First-principles data

According to DFT-PBEsol, B1 Fe1 (Cmcm, #63) (remark: without LO-TO splitting) has a highest zone-center phonon frequency of 744 cm⁻¹.

According to DFT-PBEsol, Hg1 Mg1 Se4 Zn2 (I$\bar{4}$2m, #121) (remark: without LO-TO splitting) has a highest zone-center phonon frequency of 303 cm⁻¹.

At the DFT-PBEsol level, Ni1 Ru5 Ti1 (P4/mmm, #123) (remark: without LO-TO splitting) shows a highest zone-center phonon frequency of 305 cm⁻¹.

At the DFT-PBEsol level, In2PSb (P3m1) (remark: without LO-TO splitting) shows a highest zone-center phonon frequency of 313 cm⁻¹.

At the DFT-PBEsol level, wurtzite GaAs (P6$_{3}$mc, #186) ((11$\bar{2}$0) plane strained biaxially by -0.5%) (remark: without LO-TO splitting) shows a highest zone-center phonon frequency of 267 cm⁻¹. In experiments on GaAs (P63mc), the highest zone-centre phonon is 267 cm⁻¹ (nanostructure, Raman scattering at room temperature).

According to PET-OMAD-S (machine-learned potential), chalcopyrite ZnGeAs$_{2}$ (I$\bar{4}$2d, #122) (remark: without LO-TO splitting) has a highest zone-center phonon frequency of 266 cm⁻¹. As measured, ZnGeAs2 (I-42d) has a highest zone-centre phonon of 276 cm⁻¹ (room-temperature micro-Raman).

According to DFT (r2SCAN), CsMg4SbBi2 (P4/mmm) (remark: without LO-TO splitting) has a highest zone-center phonon frequency of 267 cm⁻¹.

At the SevenNet-l3i5 (machine-learned potential) level, Ru5 Si4 Ti1 (P4/mmm, #123) (remark: without LO-TO splitting) shows a highest zone-center phonon frequency of 367 cm⁻¹.

According to hybrid DFT (HSE06), alpha-quartz SiO$_{2}$ (P3$_{2}$21, #154) (under +4.5% shear between [1$\bar{1}$00] and [0001]) (remark: without LO-TO splitting) has a highest zone-center phonon frequency of 1201 cm⁻¹. Measurements on unstrained SiO2 (P3221) find a highest zone-centre phonon of 1157 cm⁻¹ (1.5 K, infrared reflectivity fit).

According to DFT (r2SCAN), Ge1 Pb4 Sn1 (P3m1, #156) (remark: without LO-TO splitting) has a highest zone-center phonon frequency of 220 cm⁻¹.

According to hybrid DFT (HSE06), Ca1 Mg5 P4 (P$\bar{3}$m1, #164) ((0001) plane strained biaxially by +1.6%) (remark: without LO-TO splitting) has a highest zone-center phonon frequency of 356 cm⁻¹.

At the DFT-PBEsol level, Ga5 In1 P6 (P3m1, #156) (remark: without LO-TO splitting) shows a highest zone-center phonon frequency of 384 cm⁻¹.

According to DFT (r2SCAN), Lu3As2Bi (P-3m1) (remark: without LO-TO splitting) has a highest zone-center phonon frequency of 193 cm⁻¹.

According to DFT-PBEsol, WC-type WN (remark: without LO-TO splitting) has a highest zone-center phonon frequency of 481 cm⁻¹.

At the PET-OMAD-S (machine-learned potential) level, Al1 As4 Ga1 In2 (R3m, #160) (remark: without LO-TO splitting) shows a highest zone-center phonon frequency of 351 cm⁻¹.

According to PET-MAD-S 1.6+D3(BJ) (machine-learned potential), In4 S1 Se2 Te1 (Cm, #8) ((100) plane strained biaxially by -4.5%) (remark: without LO-TO splitting) has a highest zone-center phonon frequency of 298 cm⁻¹.

According to DFT (r2SCAN), ZnPt2In (Pmm2) (remark: without LO-TO splitting) has a highest zone-center phonon frequency of 191 cm⁻¹.

According to DFT (r2SCAN), Hg3 Ni2 Zr1 (P6/mmm, #191) (remark: without LO-TO splitting) has a highest zone-center phonon frequency of 260 cm⁻¹.

At the hybrid DFT (HSE06) level, Nb2Os (P-3m1) (remark: without LO-TO splitting) shows a highest zone-center phonon frequency of 260 cm⁻¹.

At the DFT-PBEsol level, In2Ga3AlSb6 (Pmm2) (remark: without LO-TO splitting) shows a highest zone-center phonon frequency of 314 cm⁻¹.

According to HSE12, Bi1 Na1 Te2 (R$\bar{3}$m, #166) (remark: without LO-TO splitting) has a highest zone-center phonon frequency of 146 cm⁻¹.

According to DFT (r2SCAN), Ca2Pd3Si (R-3m) (remark: without LO-TO splitting) has a highest zone-center phonon frequency of 271 cm⁻¹.

According to DFT (r2SCAN), Au1 Zn1 Zr2 (Cmmm, #65) (remark: without LO-TO splitting) has a highest zone-center phonon frequency of 225 cm⁻¹.

At the PET-OMat-S (machine-learned potential) level, V3Ni2 (I4/mmm) (-1% uniaxial strain along [001]) (remark: without LO-TO splitting) shows a highest zone-center phonon frequency of 308 cm⁻¹.

At the DFT-PBEsol level, α′-Ag$_{3}$In (Pm$\bar{3}$m, #221) (under +2.25% shear between [001] and [110]) (remark: without LO-TO splitting) shows a highest zone-center phonon frequency of 159 cm⁻¹.

At the vdW-DF-cx level, Nb1 Ni1 (P2$_{1}$/m, #11) (remark: without LO-TO splitting) shows a highest zone-center phonon frequency of 267 cm⁻¹.

According to DFT (r2SCAN), Pb1 Si5 (C2/m, #12) (remark: without LO-TO splitting) has a highest zone-center phonon frequency of 499 cm⁻¹.

At the DFT-PBEsol level, As1 Ga2 In2 N3 (Pmm2, #25) ((010) in-plane biaxial strain of +3.6%, no out-of-plane cell relaxation) (remark: without LO-TO splitting) shows a highest zone-center phonon frequency of 501 cm⁻¹.

At the DFT-PBEsol level, TiPdNiGa (F-43m) (remark: without LO-TO splitting) shows a highest zone-center phonon frequency of 227 cm⁻¹.

At the MACE-MPA-0 (machine-learned potential) level, Co1 Mo1 Si1 (P$\bar{6}$2m, #189) (remark: without LO-TO splitting) shows a highest zone-center phonon frequency of 396 cm⁻¹.

At the hybrid DFT (HSE06) level, L12 TiPd$_{3}$ (remark: without LO-TO splitting) shows a highest zone-center phonon frequency of 218 cm⁻¹.

At the MACE-MPA-0 (machine-learned potential) level, Na3 P1 S4 (Pmn2$_{1}$, #31) (remark: without LO-TO splitting) shows a highest zone-center phonon frequency of 513 cm⁻¹. Experimentally, Na3 P1 S4 (P-421c) has a highest zone-centre phonon of 570 cm⁻¹ (powder, 100 K, Raman).